First-principles data

With AM05, we obtain for Cd$_{2}$C in #225 a lowest q = 0 optical phonon frequency ν$_{opt}$ (minus sign if imaginary) of 143.7 cm^-1. With PET-MAD-S 1.6 (machine-learned potential), we obtain for PbZnTe$_{2}$ in #166 (remark: without LO-TO splitting) a highest Γ-point phonon frequency of 121 cm^-1. With r2SCAN+rVV10, we obtain for CdI2-type hafnium diselenide (ε$_{biax}$ = +3% in the (0001) plane) (remark: without LO-TO splitting) a highest Γ-point phonon frequency of 206 cm^-1. Calculations on sodium scandium tetrafluoride (NaScF$_{4}$) in #174 (ε$_{biax}$ = +2% in the (11$\bar{2}$0) plane) with r²SCAN (remark: doubtful) yield a conduction-band effective mass of 7.68 m0. Calculations on ScInSi$_{2}$O$_{7}$ in #5 ((010) plane strained biaxially by +2%, remaining dimensions unchanged) with PBEsol yield an E(ε) − E(0) of 10.27 meV/atom and an average of the two in-plane principal stresses (tension taken as positive) of 7.140 GPa. Calculations on TiMoCo$_{4}$ in #187 with SevenNet-l3i5 (machine-learned potential) yield an isotropic shear modulus μ (Hill approximation) of 66.42 GPa, an aggregate Young's modulus Y (VRH) of 180.1 GPa, a C11 of 336.1 GPa, a C12 of 151.1 GPa, a C13 of 149.7 GPa and a C33 of 300.4 GPa. Calculations on CeY in #166 with PBE yield an average v$_{F}$ of 1.443 10⁵ m/s, a spin polarization near the Fermi level of 48.38 % and a maximum site-projected spin moment of 0.581 Bohr magnetons. Calculations on InGaAlP$_{3}$ in #8 (-1.5% strain applied along the [010] axis) with r²SCAN (remark: doubtful) yield a conduction-band effective mass of 0.36 m0. Calculations on Ni$_{2}$InSb in #51 with LDA yield an E$_{f}$ of -0.15 eV/atom. With LDA, we obtain for Ti$_{4}$ZnSnN$_{2}$ in #187 (ε$_{biax}$ = -1% in the (0001) plane) a computed band gap of 0.00 eV. Calculations on Nb2SSeTe2 in P3m1, #156 with LDA yield a mean density of states in a window of roughly ±0.2 eV centred on E$_{F}$ of 1.167 states/eV per atom. With PBEsol, we obtain for SrMgNi$_{4}$O$_{8}$ in #119 (AFM, alternating (100) planes) a crystal density of 4.595 g cm⁻³ and a mean nearest-neighbour (NN) spacing of 1.893 Å. With LAK, we obtain for K$_{2}$SnGeCl$_{6}$ in #6 (ε$_{biax}$ = -0.75% in the (100) plane) a computed band gap of 3.44 eV. With LDA, we obtain for GaAl$_{3}$As$_{3}$Bi in #160 (remark: without LO-TO splitting) a highest Γ-point phonon frequency of 370 cm^-1. Calculations on La$_{2}$CoIn$_{8}$ in #123 with PET-OMat-S (machine-learned potential) (remark: without LO-TO splitting) yield a highest Γ-point phonon frequency of 167 cm^-1. Calculations on clinocervantite (antimony tetroxide) (+0.8% strain applied along the [001] axis) with PET-OMat-S (machine-learned potential) yield a cell volume per atom of 13.5 Å3/atom. In experiments on unstrained SbO2 (C2/c), the volume is 12.66 Å³/atom (diffraction). Calculations on GeZnO$_{2}$ in #156 with vdW-DF-C09 yield an E$_{f}$ of -1.18 eV/atom. Calculations on BaZrAl$_{8}$ in #12 (+1.2% strain applied along the [010] axis) with PBEsol (remark: doubtful) yield an E(ε) − E(0) of 0.799 meV/atom. Calculations on Ca$_{2}$Cr$_{2}$O$_{5}$ in #55 (ε$_{biax}$ = +2% in the (001) plane) with PET-OMat-S (machine-learned potential) (remark: not the ground state) yield an E(ε) − E(0) of 4.273 meV/atom and an average of the two in-plane principal stresses (tension taken as positive) of 2.625 GPa. Calculations on In$_{4}$Te$_{2}$SeS in #156 with PBE+D3(BJ) yield an E$_{f}$ of -0.37 eV/atom. Calculations on SrZn2N2 in P-3m1 with PBEsol (remark: without LO-TO splitting) yield a highest Γ-point phonon frequency of 455 cm^-1. Calculations on Ca$_{2}$AgInO$_{4}$ in #123 with SevenNet-0 (machine-learned potential) (remark: without LO-TO splitting) yield a highest Γ-point phonon frequency of 787 cm^-1. With rSCAN, we obtain for Sr$_{2}$TiNbO$_{6}$ in #123 an E$_{f}$ of -3.27 eV/atom. Calculations on GaAlP$_{2}$ in #160 (ε$_{biax}$ = +3% in the (11$\bar{2}$0) plane) with PBE+D3(BJ) yield a conduction-band effective mass of 0.12 m0. With rVV10, we obtain for a 2D slab of W$_{2}$Te$_{3}$S (isotropic in-plane strain of +3%) (remark: doubtful) an E$_{vac}$ − E$_{CBM}$ of 4.29 eV. With HSE06@PBE, we obtain for lutetium tantalate (LuTaO$_{4}$) in #115 (P = 5 GPa) a computed minimum vertical band gap of 5.101 eV. With PBE, we obtain for CuTlO$_{2}$ in #166 (cell parameters taken from NaTlO$_{2}$) (remark: doubtful) a mean nearest-neighbour (NN) spacing of 2.376 Å and an average distance from the Cu site to its 6 nearest neighbors of 2.335 Å. Calculations on Ga$_{2}$Al$_{2}$N$_{3}$Sb in #6 with rSCAN (remark: doubtful: it includes the strain energy of another functional's geometry) yield an E$_{f}$ of -0.69 eV/atom. Calculations on a 2D slab of B$_{2}$PN (uniaxial strain of +1.6% parallel to the shortest primitive vector, no Poisson relaxation) with PBEsol (remark: doubtful: the differences between the cells may be largely numerical noise or rounding) yield a conduction-band effective mass of 0.56 m0. With LDA (VWN), we obtain for bcc indium a N(E$_{F}$) of 0.471 states/eV per atom. Calculations on TlInClBr in P4mm (-1% uniaxial strain along [001]) with PBE0 yield a computed minimum vertical band gap of 3.014 eV. With r2SCAN+rVV10, we obtain for tin carbide (SnC) in #187 an E$_{f}$ of 1.59 eV/atom.